According to PBEsol, pyrite-type lead(IV) oxide has an average volume per atom of 13 A^3/atom. In the lab, PbO2 (P42/mnm) shows a volume of 13.87 Å³/atom (diffraction).

According to r2SCAN+rVV10, ordered Ge0.8Sn0.1Si0.1 (No. 8) (remark: doubtful: it includes the strain energy of another functional's geometry) has an enthalpy of formation of 0.0 eV per atom.

According to CHGNet 0.3.0 (machine-learned potential), cubic WSnO4 has an average volume per atom of 20 A^3/atom. Measurements on WSnO4 (Pnna) find a volume of 13.65 Å³/atom (diffraction).

According to PBEsol, titanium (No. 70) (remark: without LO-TO splitting) has an ω_max(Γ) of 189 1/cm.

At the vdW-DF3-opt1 level, In3Al2As5 (R3m) (+4.5% uniaxial strain along [0001]) shows an average volume per atom of 27 A^3/atom.

At the GFN1-xTB (tight binding) level, ordered Ge0.75Si0.25 (No. 160) (ε_biax = -1% in the (0001) plane) shows an average volume per atom of 23 A^3/atom.

At the r²SCAN level, half-Heusler HfRhAs (remark: doubtful) shows a relative permittivity εr (electronic contribution, averaged over directions) of 15.91, a mean κ_lat (T = 300 K) of 18.40 W/m-K, an average κL at 300 K (isotopically pure) of 18.49 W/m-K and a polarization-averaged long-wavelength refractive index of 3.989.

At the PBEsol level, Ti2Mo2Ru (No. 139) shows an enthalpy of formation of -0.4 eV per atom.